When SrS (Fm-3m) is measured, the band gap is 4.32 eV (an indirect gap, at an unstated temperature). We ran PBEsol on rock-salt SrS (Fm-3m) and found that its computed energy gap is 2.3 eV.